Computed values

BaW₆O₁₂ (No. 148)
functional: HSE06
calculated min. direct gap: 3.05 eV

CeTaO4 (P21/c)
functional: HSE06
calculated min. direct gap: 3.68 eV

nickel chromate (No. 63)
functional: r²SCAN
calculated min. direct gap: 1.71 eV

La₂BiO₂ (No. 72)
functional: r2SCAN+rVV10
calculated min. direct gap: 0.46 eV

La₂YSi₆N₁₁ (No. 100)
functional: HSE06
calculated min. direct gap: 4.39 eV

BeCo₂O₄ (No. 227)
functional: HSEsol
calculated min. direct gap: 4.01 eV
mass density: 5.80 g/cm³
ΔE vs. competing phases: 4 meV/atom

ordered Sn₀.₇₅Ge₀.₂₅S (No. 146)
functional: r2SCANh
calculated min. direct gap: 2.43 eV
calculated fundamental gap including spin–orbit effects: 2.35 eV
mass density: 4.36 g/cm³
ΔE vs. competing phases: 59 meV/atom
experiment: Sn0.75Ge0.25S (Pnma): smallest direct gap 1.31 eV (nanostructure, diffuse reflectance), band gap 1.27 eV (nanostructure, diffuse reflectance)

MgCdSn2O6 (R3)
functional: HSE06
calculated min. direct gap: 3.63 eV
mass density: 6.48 g/cm³
ΔE vs. competing phases: 27 meV/atom

cuprous ferrite (No. 122)
functional: r2SCAN+U
calculated min. direct gap: 0.39 eV

CaCdSeS (R3m)
functional: HSE06+D3
calculated min. direct gap: 3.28 eV
mass density: 4.97 g/cm³
ΔE vs. competing phases: 75 meV/atom

CdSbP (No. 76)
functional: HSE06
calculated min. direct gap: 0.79 eV
mass density: 5.01 g/cm³
ΔE vs. competing phases: 86 meV/atom

RbNaNb₂Se₄ (No. 194)
functional: r2SCAN+rVV10
calculated min. direct gap: 1.26 eV